First-principles data

Ca4YO(BO3)3 [Cm, No. 8] by DFT-HSE06 -> lattice thermal conductivity (LTC) along the highest-LTC direction, HSE06-BTE, 300 K 2.13 W/(m·K)
In2S3 [R-3c], temperature: 300 by DFT-HSE06 -> lattice thermal conductivity (LTC) along the highest-LTC direction, HSE06-BTE, 300 K 3.98 W/(m·K), HSE06-BTE average κ_lat at 300 K with no isotope scattering 3.42 W/(m·K), 4ph share of the total scattering rate of heat-carrying phonons at 300 K (HSE06 phonon BTE) 8.1 %, phonon mean free path at which the normalized cumulative κL reaches 0.5 (BTE with HSE06, T = 300 K) 50.2 nm, aa component of the lattice thermal conductivity tensor at 300 K (phonon Boltzmann equation, DFT-HSE06) 3.14 W/(m·K), b-axis lattice thermal conductivity at 300 K (HSE06, phonon BTE) 3.14 W/(m·K)
fergusonite YNbO4 [C2/c, No. 15] by DFT-HSE06 -> lattice thermal conductivity (LTC) along the highest-LTC direction, HSE06-BTE, 300 K 5.35 W/(m·K)
LuAgTe2 (lutetium silver telluride) [P3m1, No. 156] by DFT-HSE06 -> lattice thermal conductivity (LTC) along the highest-LTC direction, HSE06-BTE, 300 K 1.01 W/(m·K)
Y2GeP [C2/m, No. 12], temperature: 300 by DFT-HSE06 (remark: without scattering by electrons; metallic, and in good metals electrons carry most of the heat; the lattice part leaves out scattering by electrons, so may be too high) -> lattice thermal conductivity (LTC) along the highest-LTC direction, HSE06-BTE, 300 K 6.98 W/(m·K), HSE06-BTE average κ_lat at 300 K with no isotope scattering 6.33 W/(m·K), aa component of the lattice thermal conductivity tensor at 300 K (phonon Boltzmann equation, DFT-HSE06) 6.06 W/(m·K), b-axis lattice thermal conductivity at 300 K (HSE06, phonon BTE) 6.01 W/(m·K), phonon thermal conductivity along c at 300 K from Boltzmann transport calculations with the HSE06 hybrid functional 6.79 W/(m·K)
BeCdGe2As4 [I-42m, No. 121] by DFT-HSE06 -> lattice thermal conductivity (LTC) along the highest-LTC direction, HSE06-BTE, 300 K 19.20 W/(m·K)
LuTiTaO6 [P21/c] by DFT-HSE06 -> lattice thermal conductivity (LTC) along the highest-LTC direction, HSE06-BTE, 300 K 3.99 W/(m·K)
Lu2MgTe4 (lutetium magnesium telluride) [Fd-3m, No. 227] by DFT-HSE06 -> lattice thermal conductivity (LTC) along the highest-LTC direction, HSE06-BTE, 300 K 3.55 W/(m·K)
CuHg2InS4 (copper mercury indium sulfide) [I-42m, No. 121], temperature: 300 by DFT-HSE06 -> lattice thermal conductivity (LTC) along the highest-LTC direction, HSE06-BTE, 300 K 2.10 W/(m·K), HSE06-BTE average κ_lat at 300 K with no isotope scattering 1.92 W/(m·K), 4ph share of the total scattering rate of heat-carrying phonons at 300 K (HSE06 phonon BTE) 36.9 %, phonon mean free path at which the normalized cumulative κL reaches 0.5 (BTE with HSE06, T = 300 K) 25.0 nm, aa component of the lattice thermal conductivity tensor at 300 K (phonon Boltzmann equation, DFT-HSE06) 2.10 W/(m·K), b-axis lattice thermal conductivity at 300 K (HSE06, phonon BTE) 2.10 W/(m·K)
Ag3SnAs7 [P21/m] by DFT-HSE06 -> lattice thermal conductivity (LTC) along the highest-LTC direction, HSE06-BTE, 300 K 2.53 W/(m·K)
CaMnO3 (calcium manganese oxide) [Pnma, No. 62], temperature: 300 by DFT-HSE06 (remark: without scattering by spins) -> lattice thermal conductivity (LTC) along the highest-LTC direction, HSE06-BTE, 300 K 9.13 W/(m·K), HSE06-BTE average κ_lat at 300 K with no isotope scattering 8.91 W/(m·K), aa component of the lattice thermal conductivity tensor at 300 K (phonon Boltzmann equation, DFT-HSE06) 8.93 W/(m·K), b-axis lattice thermal conductivity at 300 K (HSE06, phonon BTE) 9.13 W/(m·K), phonon thermal conductivity along c at 300 K from Boltzmann transport calculations with the HSE06 hybrid functional 8.48 W/(m·K); vs measured: thermal conductivity 3.5 W/(m K) (orthorhombic perovskite, undoped, approximate), thermal conductivity 4.15 W/(m K) (295 K)
ringwoodite (Mg2SiO4), temperature: 300 by DFT-HSE06 -> lattice thermal conductivity (LTC) along the highest-LTC direction, HSE06-BTE, 300 K 30.49 W/(m·K), HSE06-BTE average κ_lat at 300 K with no isotope scattering 31.37 W/(m·K), 4ph share of the total scattering rate of heat-carrying phonons at 300 K (HSE06 phonon BTE) 3.7 %, phonon mean free path at which the normalized cumulative κL reaches 0.5 (BTE with HSE06, T = 300 K) 56.6 nm, aa component of the lattice thermal conductivity tensor at 300 K (phonon Boltzmann equation, DFT-HSE06) 30.49 W/(m·K), b-axis lattice thermal conductivity at 300 K (HSE06, phonon BTE) 30.49 W/(m·K); vs measured: Mg2SiO4 (forsterite, Pnma): thermal conductivity 5.12 W/(m K)
AlV3O9 (aluminum vanadium oxide) [C2/c, No. 15] by DFT-HSE06 -> lattice thermal conductivity (LTC) along the highest-LTC direction, HSE06-BTE, 300 K 1.99 W/(m·K)
Cu2BeGeS4 [I-4, No. 82], temperature: 300 by DFT-HSE06 -> lattice thermal conductivity (LTC) along the highest-LTC direction, HSE06-BTE, 300 K 7.36 W/(m·K), HSE06-BTE average κ_lat at 300 K with no isotope scattering 7.42 W/(m·K), 4ph share of the total scattering rate of heat-carrying phonons at 300 K (HSE06 phonon BTE) 11.1 %, phonon mean free path at which the normalized cumulative κL reaches 0.5 (BTE with HSE06, T = 300 K) 157.5 nm, aa component of the lattice thermal conductivity tensor at 300 K (phonon Boltzmann equation, DFT-HSE06) 7.36 W/(m·K), b-axis lattice thermal conductivity at 300 K (HSE06, phonon BTE) 7.36 W/(m·K)
MgGa2SiN4 [I-42m, No. 121] by DFT-HSE06 -> lattice thermal conductivity (LTC) along the highest-LTC direction, HSE06-BTE, 300 K 90.14 W/(m·K)
BaZnAsF [P4/nmm, No. 129] by DFT-HSE06 -> lattice thermal conductivity (LTC) along the highest-LTC direction, HSE06-BTE, 300 K 4.19 W/(m·K)